Within PBE, SnZrBa2O6 in P4/mmm is found to have a volume of 15.2 Å3/atom.

As measured, InSb (F-43m) has a volume of 33.98 Å³/atom (diffraction). zinc-blende InSb in F-43m was studied in r2SCAN+rVV10, where its volume equals 34.8 Å3/atom.

Within SevenNet-0 (machine-learned potential), ScB4N5 in R3m is found to have a volume of 7.1 Å3/atom.

Within PET-MAD-S 1.6 (machine-learned potential), ZnMgSe2 in R-3m (pressure: 0.5 GPa) is found to have a volume of 19.6 Å3/atom.

Within rVV10, Ca2OsNaO6 in Fm-3m is found to have a volume of 12.8 Å3/atom.

Within PBEsol, Cu2TlSe2O10 in C2/m is found to have a volume of 14.9 Å3/atom.

Ru2PbSrO6 in I-42m was studied in PBE, where its volume equals 12.5 Å3/atom.

In4Sb3N in P-43m was studied in r²SCAN, where its volume equals 29.2 Å3/atom.

NbNaN2 in R-3m ((0001) in-plane biaxial strain of +2%) was studied in SCAN, where its volume equals 12.4 Å3/atom.

Within PBEsol, NbScBa2O6 in P4/mmm is found to have a volume of 13.8 Å3/atom.

Within r²SCAN, AlGaInP3 in Cm is found to have a volume of 22.0 Å3/atom.

Within PBE, VW4N5 in P-6m2 (-1.5% biaxial strain in the (0001) plane) is found to have a volume of 9.9 Å3/atom.

SnGeBi4Te8 in C2/m (-2.25% biaxial strain in the (001) plane) was studied in GFN1-xTB (tight binding) (remark: doubtful: it relaxed to a cell whose proportions differ from the given one's by over 8%), where its volume equals 27.3 Å3/atom.

Within rigid-ion Morse (force field), Sn2CaBaO6 in Pmm2 is found to have a volume of 13.5 Å3/atom.

In experiments on LiCl (Fm-3m), the volume is 17.00 Å³/atom (diffraction). Within r²SCAN, rock-salt lithium chloride is found to have a volume of 16.5 Å3/atom.

Hg3Mg5S4Se4 in R3m ((0001) in-plane biaxial strain of -1.5%) was studied in PET-OMAD-S (machine-learned potential), where its volume equals 24.9 Å3/atom.